Calculated properties

Q: What does r2SCAN+rVV10 give for CoFe6Si (space group P4/mmm)?
A: The computed band gap is 0.00 eV.

Q: What does DFT (r2SCAN) give for TeZr7 (space group Fm-3m)?
A: The elongation of the equilibrium shape is 1, the flatness of the equilibrium shape is 1, the share of the equilibrium shape on its main form of face is 40 %, the mean surface energy of the equilibrium shape is 1.47 J/m², the formation energy of a 5 nm particle is 0.079 eV per atom and the sphericity of the equilibrium shape is 0.96.

Q: What does DFT (r2SCAN) give for the (101) facet of HP3-silicon disulfide?
A: The surface energy is 0.76 J/m².

Q: What does DFT (r2SCAN) give for La12Ni23Rh36Bi (space group P-6m2)?
A: The density is 9.86 g/cm³, the energy above competing phases is 22 meV/atom, the cohesive energy is 5.25 eV/atom and the states at Fermi level is 0.93 per eV per atom.

Q: What does DFT (r2SCAN) give for the (112) facet of Ga4NiTm (space group Cmcm) (remark: on (112), S next to Ni and Tm, H to Tm)?
A: The barrier to splitting adsorbed H2S in r2SCAN is 0.31 eV and the transition-state energy for splitting H2S in r2SCAN is -0.539 eV.

Task: estimate the DFT (r2SCAN) result for the (331) facet of NPt2Zr4 (space group Fd-3m).
Answer: surface energy 2.16 J/m²

Task: estimate the DFT (r2SCAN) result for the (001) facet of IrLa3Pt (space group C2/m).
Answer: work function 2.60 eV

Q: What does a hybrid's calculation of manganese's light (HSE06 ΔSCF on r2SCAN+U's structure, scaled to measurement) give for Ba3MgTa2O9 (barium magnesium tantalate) (space group P63/mmc)?
A: The energy of Mn²⁺'s emission is 1.7 eV.

Q: What does DFT (r2SCAN) give for ordered In0.2Al0.8Sb (space group Imm2)?
A: The formation energy is -0.26 eV per atom.

Task: estimate the DFT (r2SCAN) result for Cu2B2SeS3 (space group C2).
Answer: density 4.57 g/cm³, energy above competing phases 21 meV/atom and cohesive energy 4.32 eV/atom

Task: estimate the DFT (r2SCAN) result for B2CuO6Pb2 (space group P21/c).
Answer: computed least direct gap 1.88 eV

Task: estimate the the study of doping limits (r2SCAN, against HSE06's band edges) result for corundum-type indium oxide (space group R-3c).
Answer: n-type doping limit below the conduction-band bottom -2.12 eV and p-type doping limit above the valence-band top 0.94 eV

Q: What does DFT-PBEsol give for the (11-22) facet of OZr2 (space group P312)?
A: The surface energy is 1.75 J/m².

Q: What does DFT (r2SCAN) give for a neutral Y vacancy in YPt2Al (space group P63/mmc) (Y-rich)?
A: The formation energy is 4.90 eV.

Q: What does DFT (r2SCAN) give for Fe5Ni6Si (space group C2/m)?
A: The shear modulus is 83 GPa and the Young's modulus is 219 GPa.

Task: estimate the DFT (r2SCAN) result for TaTi5 (space group P-62m).
Answer: formation energy 0.07 eV per atom

Task: estimate the r2SCAN+rVV10 result for platinum cobaltate delafossite.
Answer: elongation of the equilibrium shape 1.53, flatness of the equilibrium shape 1, share of the equilibrium shape on its main form of face 71 %, mean surface energy of the equilibrium shape 2.169 J/m², formation energy of a 5 nm particle -0.932 eV per atom and sphericity of the equilibrium shape 0.88

Task: estimate the a hydrogen-like model (on r2SCAN+rVV10's band mass) result for a bromine interstitial defect in AgSbSe (space group Pnma) (remark: a hydrogen-like estimate).
Answer: defect's acceptor level, above the valence-band top 0.02 eV and defect's deepest level, from the nearer band edge 0.02 eV

Q: What does rev-vdW-DF2 give for Ga2GeTe (space group I-42d)?
A: The magnetic moment is 0.00 μB per atom.

Task: estimate the optB86b-vdW result for HfSeTe (space group P3m1).
Answer: magnetic moment 0.00 μB per atom

Task: estimate the DFT (r2SCAN) result for the (331) facet of AlNi2Sc (space group Fm-3m) (ISPIN = 1).
Answer: surface energy 1.82 J/m²

Task: estimate the r2SCAN+rVV10 result for γ-titanium aluminide (space group P4/mmm).
Answer: formation energy -0.44 eV per atom
As measured, it has a formation enthalpy of -72.7 kJ/mol.

Q: What does r2SCAN, from the Fermi surface give for MnIr3 (space group P63/mmc)?
A: The mean plasma frequency is 3.11 eV.

Task: estimate the an optimally tuned hybrid (PBE-based) result for CuAu-ordered Ga0.5Al0.5As (space group P-4m2).
Answer: tuned share of exact exchange at short range 28.7 % and spread of the Wannier function that it's tuned on 3.01 Å²